SnZrHf4S12, sheet / GGA-PBEsol / electron affinity 5.71 eV
ordered AlP0.5As0.25Sb0.25 (space group Pmm2), under biaxial strain of -1% in the (010) plane / r2SCAN meta-GGA / mean electron mass 0.27 electron masses
TlF (space group Pm-3m) / r2SCAN meta-GGA / hole mass (harmonic mean over directions) 0.245 m_e
layered perovskite Ta2SrLi2O7 (space group I4/mmm), under biaxial strain of +2.4% in the (001) plane / SevenNet-l3i5 (machine-learned potential) (remark: without LO-TO splitting) / top optical phonon 771 cm⁻¹
Sr2Co5B4 (space group Fmmm) / GGA-PBE / energy of formation -0.22 eV per atom
ordered Sn0.25Si0.25Ge0.5 (space group P3m1), +3% strain along the [1-100] axis, no transverse cell relaxation / GGA-PBE / mean distance to the nearest neighbour 2.521 Å / shortest distance from Si to its first shell of neighbours 2.432 Å / longest distance from Si to its first shell of neighbours 2.580 Å
hcp Li (space group P63/mmc) / GGA-PBEsol / volume 20.1 Å³ per atom [measured: volume = 21.34 Å³/atom (78 K, diffraction)]
W2AlHgO8 (space group C2/c) / PET-MAD-S 1.6 (machine-learned potential) (remark: without LO-TO splitting) / top optical phonon 850 cm⁻¹
ordered AlAs0.5P0.5 (space group R3m) / PET-OMat-S (machine-learned potential) / energy relative to the P3m1 order with 17% unlike pairs -0.176 meV/atom
Zn2PBr (space group P-6m2) / r2SCAN meta-GGA / density 4.574 g/cm³ / mean distance to the nearest neighbour 2.495 Å / lattice constant a 4.321 Å / lattice constant c 5.425 Å / mean distance from the Zn site to its 5 nearest neighbours 2.582 Å
Ru2TaTi (space group Fm-3m) / r2SCAN meta-GGA / volume 15.1 Å³ per atom
GeC3O8 (space group C2) / GGA-PBEsol / computed smallest direct gap 3.941 eV
Ni3PtGeSi3 (space group Pm), uniaxial [100] strain of +1% / GGA-PBEsol / volume 13.0 Å³ per atom
MoW2O9 (space group Cmmm) / GGA-PBEsol / shear modulus (Hill average) 113.1 GPa / Young's modulus (Hill average) 280.6 GPa
Co2MnGe (space group Fm-3m) / PET-OMat-S (machine-learned potential) / shear modulus (Hill average) 89.85 GPa / Young's modulus (Hill average) 234.5 GPa / elastic constant C11 270.6 GPa / elastic constant C12 165.5 GPa / elastic constant C44 128.7 GPa / Poisson's ratio (Hill average) 0.305
AlBiO3 (space group R3m), under biaxial strain of +1.2% in the (0001) plane / r2SCAN meta-GGA / computed band gap 3.11 eV
CoCu (space group R-3m), -1.5% uniaxial strain along [11-20] / MACE-MPA-0 (machine-learned potential) / energy relative to the unstrained cell 1.931 meV/atom / uniaxial stress, positive in tension -3.692 GPa
CoPt2NiSi4 (space group Pm) / MACE-MPA-0 (machine-learned potential) / shear modulus (Hill average) 79.06 GPa / Young's modulus (Hill average) 206.3 GPa / Poisson's ratio (Hill average) 0.305 / longitudinal speed of sound in a polycrystal 5.446 km/s / transverse speed of sound in a polycrystal 2.886 km/s / elastic Debye temperature 402.7 K
BeGa2O4 (space group P21/m), +2.4% biaxial strain in the (001) plane / HSE06@PBE / computed band gap 4.19 eV
AlTlSSe (space group R3m), under biaxial strain of +1.5% in the (0001) plane / PET-OMat-S (machine-learned potential) / energy relative to the unstrained cell 3.001 meV/atom / mean in-plane stress, positive in tension 1.444 GPa
SiZrO4 (space group I-4m2), -3.6% biaxial (001) strain at constant perpendicular cell length / GGA-PBE / energy relative to the unstrained cell 44.69 meV/atom / mean in-plane stress, positive in tension -18.18 GPa
Al3Cu2Ni (space group P4/mmm) / PET-OMat-S (machine-learned potential) (remark: without LO-TO splitting) / top optical phonon 347 cm⁻¹
Al3B2P2As3 (space group R3m), -3% biaxial (11-20) strain at constant perpendicular cell length / GGA-PBE / mean electron mass 0.39 electron masses
WSeTe (space group R3m) / SevenNet-0+D3(BJ) (machine-learned potential) (remark: without LO-TO splitting) / top optical phonon 246 cm⁻¹